trigonal Al3P2As (No. 156), +1.12% shear strain between [11-20] and [1-100] by HSE06@PBE => computed lowest direct band-gap energy E_dir 3.180 eV
WMoSSe3 (P3m1), +3% biaxial strain in the (0001) plane by TASK => computed lowest direct band-gap energy E_dir 1.096 eV
monoclinic Ga4As3F3 (No. 5) by TASK => computed lowest direct band-gap energy E_dir 0.782 eV
tetragonal TiCaO3 (No. 99), on the lattice of PbTiO3 by GW (G0W0 from PBEsol) => computed lowest direct band-gap energy E_dir 5.036 eV [experiment: unstrained TiCaO3 (orthorhombic perovskite, Pnma): smallest direct gap = 3.5 eV (Gamma-Gamma, approximate)]
tetragonal B2NP (No. 115) by DFT-HSE06 => computed lowest direct band-gap energy E_dir 1.336 eV
2H-Si0.5Ge0.5 by GW (G0W0 from PBE) => computed lowest direct band-gap energy E_dir 0.907 eV
monoclinic Sc2GeSiO7 (No. 8) by DFT (LDA) => computed lowest direct band-gap energy E_dir 4.558 eV
trigonal ordered MgBr1.5I0.5 (No. 156), at 3 GPa by GW (G0W0 from LDA) => computed lowest direct band-gap energy E_dir 4.766 eV
hexagonal BN, +3% uniaxial strain along [1-100] by DFT (LDA) => computed lowest direct band-gap energy E_dir 3.247 eV [experiment: BN (hexagonal (layered), P63/mmc): smallest direct gap = 6.42 eV (film, 300 K, photocurrent excitation spectroscopy)]
orthorhombic SnMg2O4 (No. 55) by HSE06@PBE => computed lowest direct band-gap energy E_dir 4.371 eV
monoclinic ordered Sn0.5Ge1.5SiN4 (No. 6), +1.5% biaxial strain in the (001) plane, other dimensions held by HSE06@PBE => computed lowest direct band-gap energy E_dir 3.781 eV
orthorhombic ordered Hf0.25Zr0.75O2 (No. 38), -1% biaxial strain in the (010) plane by HSE06@PBE => computed lowest direct band-gap energy E_dir 6.222 eV
cubic NaI (No. 225), +0.5% biaxial strain in the (111) plane by DFT-PBE => computed lowest direct band-gap energy E_dir 3.482 eV [experiment: unstrained NaI (rock salt, Fm-3m): band gap = 5.9 eV (mostly low-temperature values)]
monoclinic ordered TlGaS0.25Se1.75 (No. 6) by r2SCAN+D3(BJ) => computed lowest direct band-gap energy E_dir 0.255 eV
orthorhombic KSbO3 (No. 62), +2.4% biaxial strain in the (100) plane by DFT-r2SCAN => computed lowest direct band-gap energy E_dir 0.209 eV
wurtzite AlSb by GW (G0W0 from PBE) => computed lowest direct band-gap energy E_dir 1.457 eV [experiment: AlSb (zincblende, F-43m): smallest direct gap = 2.22 eV (298 K, electroreflectance)]
trigonal LaLi3PSb (No. 156), on the lattice of Li3LaPAs by GW (G0W0 from PBE) => computed lowest direct band-gap energy E_dir 1.115 eV
orthorhombic Sn3CaBa2O9 (No. 65) by DFT-HSE06 => computed lowest direct band-gap energy E_dir 3.092 eV
orthorhombic ordered W0.25Mo0.75Te2 (No. 44), +0.5% uniaxial strain along [001] by rev-vdW-DF2 => computed lowest direct band-gap energy E_dir 0.925 eV
Zn2SnGeO6 (R3) by DFT (LDA) => computed lowest direct band-gap energy E_dir 1.118 eV
cubic ordered Mg0.75Zn0.25O (No. 221), +0.5% uniaxial strain along [110] by PBE+D3 => computed lowest direct band-gap energy E_dir 3.147 eV
orthorhombic PbBr2 (No. 64), +3% biaxial strain in the (001) plane by GW (G0W0 from PBE) => computed lowest direct band-gap energy E_dir 3.793 eV [experiment: unstrained PbBr2 (Pnma): band gap = 4.1 eV (8 K, two-photon excitation spectroscopy)]
orthorhombic PbCa2O4 (No. 55) by TPSS => computed lowest direct band-gap energy E_dir 1.912 eV
tetragonal ordered Ba0.5Ca0.5HfO3 (No. 123), on the lattice of SrCaHf2O6 by HSE06@PBE => computed lowest direct band-gap energy E_dir 5.577 eV
monoclinic AlB2N3 (No. 12), at 0.5 GPa by HSE06@PBE => computed lowest direct band-gap energy E_dir 4.440 eV
Zn5HgSTe5 (Cm), on the lattice of Cd5HgSTe5 by PBE0@PBE => computed lowest direct band-gap energy E_dir 1.523 eV
monoclinic ordered Mg0.25Zn0.75S (No. 6), +2.4% uniaxial strain along [010], other dimensions held by HSE06@PBE => computed lowest direct band-gap energy E_dir 3.447 eV [experiment: Mg0.25Zn0.75S (alloy, P63mc): band gap = 3.95 eV (film, 300 K, optical transmission)]
cubic PtTiSi (No. 216), on the lattice of HfPtSi by DFT-HSE06 => computed lowest direct band-gap energy E_dir 2.466 eV
HgBr2 (P42/nmc), -3% biaxial strain in the (001) plane by LDA (VWN) => computed lowest direct band-gap energy E_dir 1.140 eV [experiment: unstrained HgBr2 (Cmc21): band gap = 3.3 eV]
MgHgS2 (R3m), -2.4% uniaxial strain along [11-20], other dimensions held by HSE06@PBE => computed lowest direct band-gap energy E_dir 1.794 eV
trigonal HfSiO4 (No. 164) by PBE0 => computed lowest direct band-gap energy E_dir 6.001 eV
Ga4SeS3 (P3m1), +1.5% biaxial strain in the (0001) plane by PBE0@PBE => computed lowest direct band-gap energy E_dir 2.479 eV